DFT-PBEsol run on monoclinic TaSi3C4 (space group Pm, No. 6), at a pressure of 3 GPa finished: calculated density = 5.591 g/cm^3, average distance from each atom to its closest neighbor = 1.776 angstrom, minimum first-shell coordination distance d_min of Ta = 2.126 angstrom, ΔV/V0 = -24.97 %
SevenNet-l3i5 (machine-learned potential) run on trigonal Pb2GeS3 (space group P-3m1, No. 164) finished: heat of formation = -0.41 eV per atom
PET-OMat-S (machine-learned potential) run on orthorhombic NiCo7 (space group Pmm2, No. 25) finished: bulk modulus K = 155 GPa
GFN1-xTB (tight binding) run on cubic TiO2 (titanium(IV) oxide) (space group Fd-3m, No. 227), -1.2% (001) biaxial strain finished: V/N = 21.0 Å³ per atom; vs lab value: unstrained TiO2 (P42/mnm): volume 10.40 Å³/atom (diffraction)
DFT-r2SCAN run on monoclinic Y2Si2O7 (YPS) (space group P21/m, No. 11) (remark: without LO-TO splitting) finished: top zone-centre optical mode = 1052 1/cm
RPBE run on Cu3P (space group P-3m1) (remark: doubtful: it includes the strain energy of another functional's geometry) finished: heat of formation = 0.06 eV per atom; vs lab value: Cu3P (P63cm): formation enthalpy -151.5 kJ/mol (298 K)
GW (G0W0@LDA) run on cubic strontium titanium trioxide (space group Pm-3m, No. 221), initialized in Pm-3m symmetry finished: computed smallest direct gap = 3.772 eV; vs lab value: smallest direct gap 3.75 eV (perovskite, ellipsometry)
DFT-PBE run on tetragonal ZrNbPb2O6 (space group P4/mmm, No. 123), +2% (001) biaxial strain finished: V/N = 14.5 Å³ per atom
DFT-PBEsol run on rhombohedral Lu2O3 (lutetium sesquioxide) (space group R-3c, No. 167) finished: V/N = 13.5 Å³ per atom; vs lab value: Lu2O3 (I213): volume 14.02 Å³/atom (diffraction)
rev-vdW-DF2 run on orthorhombic BiFe (space group Cmcm, No. 63) (remark: not the ground state) finished: V/N = 19.9 Å³ per atom
HSEsol run on MgFeClBr3, sheet finished: maximum site-projected spin moment = 3.615 Bohr magnetons
DFT-PBE run on GaAl2 (space group I4/mmm), at 7.5 GPa finished: min. optical phonon freq. at Γ (imag. as negative) = 114.4 1/cm
DFT-PBE run on rhombohedral ZrHfAl4C5 (space group R3m, No. 160), -2% (11-20) biaxial strain finished: V/N = 11.7 Å³ per atom
EAM (force field) run on orthorhombic Ag2Mg (space group Immm, No. 71), [001] axis strained by -2.25%, remaining dimensions unchanged (remark: doubtful: it relaxed to a cell whose proportions differ from the given one's by over 8%) finished: strain energy = 2.781 meV per atom, tension-positive uniaxial stress = -2.235 GPa
PBE0@PBE run on tetragonal SnHfTe4 (space group I-4, No. 82), +1.2% (001) biaxial strain finished: computed band gap = 1.59 eV
HSEsol run on tetragonal ordered Hf0.25Zr0.75Se2 (space group I-42m, No. 121) finished: computed band gap = 1.18 eV
r2SCAN+rVV10 run on trigonal AlB3N2P2 (space group P3m1, No. 156) finished: cell length a = 2.580 angstrom, cell length c = 16.01 angstrom, calculated density = 2.688 g/cm^3, average distance from each atom to its closest neighbor = 1.837 angstrom
DFT (LDA) run on InBiBr6, ultrathin sheet, biaxial in-plane strain ε = +4.8% finished: strain energy = 13.66 meV per atom, average in-plane stress σ2D (+ tensile, − compressive) = 0.824 N/m
PET-OMat-S (machine-learned potential) run on tetragonal Mn2OSe (space group P-4m2, No. 115), +2% (001) biaxial strain finished: strain energy = 8.263 meV per atom, mean in-plane stress σ∥ (positive = tensile) = 1.460 GPa
DFT-PBEsol run on InGaAl2Sb4 (space group Pmm2), at 2 GPa finished: computed smallest direct gap = 0.682 eV
DFT-PBEsol run on orthorhombic MoTeO4 (space group Cmmm, No. 65) finished: V/N = 12.7 Å³ per atom
SevenNet-0 (machine-learned potential) run on paraelectric lithium metatantalate finished: polycrystalline shear modulus in the Voigt-Reuss-Hill approximation = 87.12 GPa, Young's modulus (Voigt–Reuss–Hill average) = 215.9 GPa, c11 = 256.1 GPa, c12 = 62.93 GPa, c13 = 92.09 GPa, c33 = 233.1 GPa; vs lab value: LiTaO3 (R3c): Young's modulus 200 GPa (approximate value); LiTaO3 (trigonal, R3c): shear modulus 92.02 GPa (298 K, Hill average of measured adiabatic single-crystal elastic constants)
DFT-PBEsol run on orthorhombic Cr2WSi6 (space group C222, No. 21), +1% (001) biaxial strain finished: V/N = 12.4 Å³ per atom
DFT-PBEsol run on tetragonal CdTe (cadmium(II) telluride) (space group I-4m2, No. 119) finished: mean density of states in a window of roughly ±0.2 eV centred on EF = 0.351 states/eV per atom, mean Fermi velocity ⟨vF⟩ = 10.62 10⁵ m/s